GeBiSbTe4 (space group R3m) | HSEsol | calculated widest gap in the density of states around E_F: 0.748 eV | calculated E_LUMO − E_HOMO: 0.748 eV; vs experiment: GeBiSbTe4 (trigonal, R-3m): band gap 0.2 eV
YLaO3 (space group P3m1) | DFT (PBE) | calculated widest gap in the density of states around E_F: 4.063 eV | calculated E_LUMO − E_HOMO: 4.063 eV
ordered Mg0.5Hg0.5I2 (space group P21/m), neutral Mg vacancy defect, simulation box of 24 atoms | PBE+D3(BJ) | calculated widest gap in the density of states around E_F: 1.517 eV | calculated E_LUMO − E_HOMO: 1.517 eV
ZrTiO4 (space group Pmc21), P substituting for O (next to 2 Zr), 6.25% P | DFT (PBEsol) (remark: doubtful) | calculated widest gap in the density of states around E_F: 0.656 eV; vs experiment: undoped ZrTiO4 (alloy, Pbcn): band gap 3.65 eV (diffuse reflectance at room temperature)
InGaAlN3 (space group P3m1), neutral Ga-on-Al antisite (site 1 of 2), 36-atom cell | PBE+D3(BJ) | calculated widest gap in the density of states around E_F: 0.653 eV | calculated E_LUMO − E_HOMO: 0.653 eV
chalcopyrite MgSiN2 | PBE0@PBE | calculated widest gap in the density of states around E_F: 5.439 eV | calculated E_LUMO − E_HOMO: 5.439 eV; vs experiment: MgSiN2 (Pna21): band gap 5.6 eV (X-ray emission and absorption)
MnKCsH6 (space group F-43m), neutral Cs vacancy defect, simulation box of 36 atoms | hybrid DFT (HSE06) | calculated widest gap in the density of states around E_F: 4.145 eV | calculated E_LUMO − E_HOMO: 0.000 eV | net magnetic moment of the simulation cell (spin only): 13 μ_B | highest spin magnetic moment among all atomic sites: 3.215 μ_B
Zr2SiGeO8 (space group I-4), neutral Zr vacancy defect (site 2 of 2), simulation box of 24 atoms | DFT (PBEsol) | calculated widest gap in the density of states around E_F: 3.252 eV | calculated E_LUMO − E_HOMO: 0.000 eV